How well do first-principles methods describe Cs2VO(P2O7) (Pnma)?

Volume. In the lab it is 17.62 Å³/atom (diffraction). Calculations give 17.87 Å³/atom with r²SCAN+U.